We ran EAM (force field) on cubic Mg<sub>7</sub>Zr [#225] and found that its shear modulus (Hill average) is 22.81 GPa, its Young's modulus (Hill average) is 59.76 GPa, its elastic constant C11 is 67.41 GPa, its elastic constant C12 is 45.00 GPa, its elastic constant C44 is 36.56 GPa and its Poisson's ratio (Hill average) is 0.310.

When face-centered cubic Ag is calculated with GFN1-xTB (tight binding), the shear modulus (Hill average) is 21.69 GPa, the Young's modulus (Hill average) is 61.15 GPa, the elastic constant C11 is 131.3 GPa, the elastic constant C12 is 104.0 GPa, the elastic constant C44 is 29.62 GPa and the Poisson's ratio (Hill average) is 0.410. As measured, it has a shear modulus of 30.3 GPa (293 K, isotropic aggregate), a Young's modulus of 82.7 GPa (fcc), a C11 of 124 GPa (A1, single crystal, 298 K, adiabatic), a C12 of 93.4 GPa (fcc, 298 K), a C44 of 46.1 GPa (A1, single crystal, 298 K, adiabatic) and a Poisson's ratio of 0.37 (fcc, annealed).

We ran LAK on GaP [F-43m] (on the lattice of GaAs) and found that its shear modulus (Hill average) is 48.90 GPa, its Young's modulus (Hill average) is 108.1 GPa, its elastic constant C11 is 97.49 GPa, its elastic constant C12 is 19.73 GPa and its elastic constant C44 is 56.99 GPa. In the lab, unstrained GaP (F-43m) shows a shear modulus of 56.5 GPa, a Young's modulus of 139 GPa (polycrystal, 298 K), a C11 of 140.5 GPa (quoted from Yogurtcu et al. 1981) and a C12 of 62.03 GPa. In the lab, unstrained GaP (cubic, F-43m) shows a C44 of 70.5 GPa (single crystal).

When cubic CdF<sub>3</sub>K [#221] (on the lattice of KZnF3) is calculated with PET-OMat-S (machine-learned potential), the shear modulus (Hill average) is 27.94 GPa, the Young's modulus (Hill average) is 79.03 GPa, the elastic constant C11 is 297.4 GPa, the elastic constant C12 is 82.68 GPa, the elastic constant C44 is 5.86 GPa and the Poisson's ratio (Hill average) is 0.415.

When orthorhombic AsInPd<sub>2</sub> [#31] is calculated with PET-OMat-S (machine-learned potential), the shear modulus (Hill average) is 35.23 GPa, the Young's modulus (Hill average) is 95.30 GPa, the Poisson's ratio (Hill average) is 0.353, the longitudinal speed of sound in a polycrystal is 4.112 km/s, the transverse speed of sound in a polycrystal is 1.962 km/s and the elastic Debye temperature is 249.5 K.

We ran PET-OMat-S (machine-learned potential) on tetragonal NiW [#123] (on the lattice of NiFe) and found that its shear modulus (Hill average) is 161.6 GPa, its Young's modulus (Hill average) is 442.1 GPa, its elastic constant C11 is 910.8 GPa, its elastic constant C12 is 299.8 GPa, its elastic constant C13 is 478.4 GPa and its elastic constant C33 is 672.0 GPa.

We ran GFN1-xTB (tight binding) on BC8 Si and found that its shear modulus (Hill average) is 42.02 GPa, its Young's modulus (Hill average) is 105.3 GPa, its energy relative to the C2/m structure is 77.65 meV/atom, its Poisson's ratio (Hill average) is 0.253, its Vickers hardness (empirical estimate) is 6.345 GPa and its longitudinal speed of sound in a polycrystal is 7.408 km/s. Measurements on Si (Fd-3m) find a shear modulus of 68.1 GPa (isotropic-solid value), a Young's modulus of 179 GPa (single crystal, 298 K, whisker), a Vickers hardness of 11.7 GPa (175 g load) and a longitudinal speed of sound of 9 km/s (anisotropic). Measurements on Si (cubic, Fd-3m) find a Poisson's ratio of 0.28.

When tetragonal Co<sub>2</sub>FeIn [#123] is calculated with MACE-MPA-0 (machine-learned potential), the shear modulus (Hill average) is 73.37 GPa, the Young's modulus (Hill average) is 188.6 GPa, the elastic constant C11 is 239.1 GPa, the elastic constant C12 is 110.8 GPa, the elastic constant C13 is 121.2 GPa and the elastic constant C33 is 159.6 GPa.

We ran MACE-MPA-0 (machine-learned potential) on rhombohedral GeO<sub>6</sub>SnZn<sub>2</sub> [#146] and found that its shear modulus (Hill average) is 82.39 GPa, its Young's modulus (Hill average) is 215.1 GPa, its elastic constant C11 is 323.1 GPa, its elastic constant C12 is 144.9 GPa, its elastic constant C13 is 116.0 GPa and its elastic constant C33 is 269.8 GPa.

We ran PET-OMAD-S (machine-learned potential) on α-GeTe [#160] and found that its shear modulus (Hill average) is 27.52 GPa, its Young's modulus (Hill average) is 67.17 GPa, its elastic constant C11 is 88.26 GPa, its elastic constant C12 is 20.10 GPa, its elastic constant C13 is 27.52 GPa and its elastic constant C33 is 46.53 GPa. In experiments on it, the shear modulus is 20 GPa (resonant ultrasound spectroscopy at room temperature) and the Young's modulus is 50.9 GPa (resonant ultrasound spectroscopy at room temperature).

When cubic SnTe [#225] (on the lattice of GeTe) is calculated with PBEsol, the shear modulus (Hill average) is 27.68 GPa, the Young's modulus (Hill average) is 76.07 GPa, the elastic constant C11 is 268.5 GPa, the elastic constant C12 is 16.85 GPa, the elastic constant C44 is 2.24 GPa and the Poisson's ratio (Hill average) is 0.374.

We ran PET-OMat-S (machine-learned potential) on hcp Pb and found that its shear modulus (Hill average) is 6.58 GPa, its Young's modulus (Hill average) is 18.72 GPa, its elastic constant C11 is 51.22 GPa, its elastic constant C12 is 36.84 GPa, its elastic constant C13 is 33.39 GPa and its elastic constant C33 is 50.57 GPa. In the lab, Pb (Fm-3m) shows a shear modulus of 11.3 GPa (the geometric mean of Voigt's and Reuss's estimates, extrapolated to 0 K, by ultrasonic pulse echo, on single crystals) and a Young's modulus of 16 GPa (thin rod).

We ran PET-OMat-S (machine-learned potential) on monoclinic Ge<sub>3</sub>Ni<sub>2</sub>Pd<sub>2</sub>Si [#6] and found that its shear modulus (Hill average) is 45.53 GPa and its Young's modulus (Hill average) is 122.1 GPa.

We ran PET-OMat-S (machine-learned potential) on orthorhombic AlAu<sub>2</sub>In<sub>3</sub> [#65] and found that its shear modulus (Hill average) is 19.16 GPa, its Young's modulus (Hill average) is 52.43 GPa, its Poisson's ratio (Hill average) is 0.368, its longitudinal speed of sound in a polycrystal is 3.161 km/s, its transverse speed of sound in a polycrystal is 1.444 km/s and its elastic Debye temperature is 170.3 K.

When hexagonal LiPSr [#189] is calculated with PET-OMat-S (machine-learned potential), the shear modulus (Hill average) is 27.72 GPa, the Young's modulus (Hill average) is 68.49 GPa, the elastic constant C11 is 67.12 GPa, the elastic constant C12 is 28.27 GPa, the elastic constant C13 is 26.27 GPa and the elastic constant C33 is 96.71 GPa.

When B2 PdZn is calculated with PET-MAD-S 1.6 (machine-learned potential), the shear modulus (Hill average) is 26.23 GPa, the Young's modulus (Hill average) is 73.82 GPa, the elastic constant C11 is 134.5 GPa, the elastic constant C12 is 131.7 GPa, the elastic constant C44 is 80.72 GPa and the Poisson's ratio (Hill average) is 0.407.